{"formula": "zinc lanthanum arsenide Zn2LaAs2", "sg": "P-3m1, #164", "xc": "DFT-HSE06", "computed band-gap energy [eV]": 0.0}
{"formula": "SrNb2O6", "sg": "C2/m", "xc": "SOGGA", "atomic volume [Å³ per atom]": 14, "expt.": "SrNb2O6 (P21/c): volume = 13.18 Å³/atom (diffraction)"}
{"formula": "NbPd4 intermetallic", "sg": "I4/m, #87", "case": "-0.5% equibiaxial strain in (001)", "xc": "PET-OMat-S (machine-learned potential)", "remark": "without LO-TO splitting", "top zone-centre optical mode [1/cm]": 192}
{"formula": "CdHg2S2Se", "sg": "R3m, #160", "xc": "PET-OMAD-S (machine-learned potential)", "elastic modulus C44 [GPa]": 11.41, "Poisson's ratio (Hill)": 0.386, "speed of sound (longitudinal, polycrystalline) [km/s]": 3.255, "transverse acoustic velocity vT in polycrystalline form [km/s]": 1.403, "elastic-constant Debye temperature TD [K]": 158.9}
{"formula": "HgBe4STe4", "sg": "R3m, #160", "xc": "r²SCAN+D3(BJ)", "electron band mass [m0]": 0.52}
{"formula": "tin germanide SnGe3", "sg": "P-4m2, #115", "case": "-0.5% equibiaxial strain in (001)", "xc": "PET-OMAD-S (machine-learned potential)", "atomic volume [Å³ per atom]": 26}
{"formula": "V2Pt3Zn", "sg": "P4/mmm", "case": "+1.5% uniaxial strain along [001], other dimensions held", "xc": "DFT-HSE06", "electronic density of states near the Fermi level (within about 0.2 eV) [states/eV per atom]": 0.400, "elastic strain energy [meV per atom]": 3.542, "σ (uniaxial, tension positive) [GPa]": 5.036}
{"formula": "CaSiN2", "sg": "I-42d, #122", "xc": "DFT-PBEsol", "computed minimum direct band gap [eV]": 4.162, "expt.": "CaSiN2 (Pbca): optical gap = 4.5 eV (at an unstated temperature, by diffuse reflectance)"}
{"formula": "GaS", "sg": "Pnnm", "case": "-1% uniaxial strain along [100]", "xc": "DFT-PBEsol", "atomic volume [Å³ per atom]": 22, "expt.": "unstrained GaS (P63/mmc): volume = 21.57 Å³/atom (diffraction)"}
{"formula": "sodium lead iridium hydride NaPbIrH6", "sg": "F-43m, #216", "xc": "vdW-DF-cx", "computed minimum direct band gap [eV]": 1.994}
{"formula": "Ba2Ag intermetallic", "sg": "I4/mmm, #139", "xc": "BEEF-vdW", "enthalpy of formation [eV per atom]": -0.2}
{"formula": "HfZr3In2 intermetallic", "sg": "P-3m1, #164", "xc": "DFT-PBEsol", "K0 [GPa]": 110}
{"formula": "BTaO4", "sg": "I4_1/amd, #141", "xc": "PET-OMAD-S (machine-learned potential)", "elastic modulus C44 [GPa]": 155.5, "Poisson's ratio (Hill)": 0.267, "speed of sound (longitudinal, polycrystalline) [km/s]": 7.795, "transverse acoustic velocity vT in polycrystalline form [km/s]": 4.397, "elastic-constant Debye temperature TD [K]": 704.5}
{"formula": "CsCuClBr", "sg": "Cmcm, #63", "xc": "AM05", "directionally averaged hole effective mass (harmonic mean) [m0]": 3.318}
{"formula": "Mg2Cd4TeSSe4", "sg": "C2/m", "xc": "AM05", "atomic volume [Å³ per atom]": 22}
{"formula": "ZnSbS", "sg": "Pmn21", "xc": "DFT-HSE06", "remark": "doubtful: it includes the strain energy of another functional's geometry", "enthalpy of formation [eV per atom]": -0.3}
{"formula": "YSeI", "sg": "Pmmn", "xc": "r²SCAN+D3(BJ)", "lowest optical-branch frequency at the BZ center (negative for an imaginary mode) [1/cm]": 41.79}
{"formula": "yttrium palladium phosphide YPd3P", "sg": "I4mm, #107", "xc": "mBEEF", "enthalpy of formation [eV per atom]": -1.0}
{"formula": "BaZrAsPO8", "sg": "Cm, #8", "case": "-2.4% (001) biaxial strain, out-of-plane dimension fixed", "xc": "HSE06+BSE", "lowest direct exciton binding energy [eV]": 1.193, "lowest optically allowed excitonic transition energy [eV]": 4.902, "n_BSE(589 nm)": 1.854}
{"formula": "Cs2S", "sg": "Fm-3m", "xc": "DFT-PBEsol", "lowest optical-branch frequency at the BZ center (negative for an imaginary mode) [1/cm]": 63.68, "isotropic average of the lattice thermal conductivity tensor at 300 K [W/m-K]": 1.504, "isotopically pure lattice thermal conductivity κ_pure at 300 K, averaged over x, y and z [W/m-K]": 1.504}
{"formula": "CaRu2GeAs", "sg": "I4mm", "xc": "optB88-vdW", "enthalpy of formation [eV per atom]": -0.5}
{"formula": "ScIr2Al3 intermetallic", "sg": "P6/mmm, #191", "case": "constrained to the YIr2Al3 lattice", "xc": "LDA (VWN)", "electronic density of states near the Fermi level (within about 0.2 eV) [states/eV per atom]": 0.586}
{"formula": "Hg2Zn6S5Se3", "sg": "P3m1, #156", "xc": "PET-OMat-S (machine-learned potential)", "enthalpy of formation [eV per atom]": -0.6}
{"formula": "BaFe2PAs", "sg": "I4mm, #107", "case": "uniaxial strain ∥ [100]: -1.5%", "xc": "DFT-HSE06", "electronic density of states near the Fermi level (within about 0.2 eV) [states/eV per atom]": 0.320}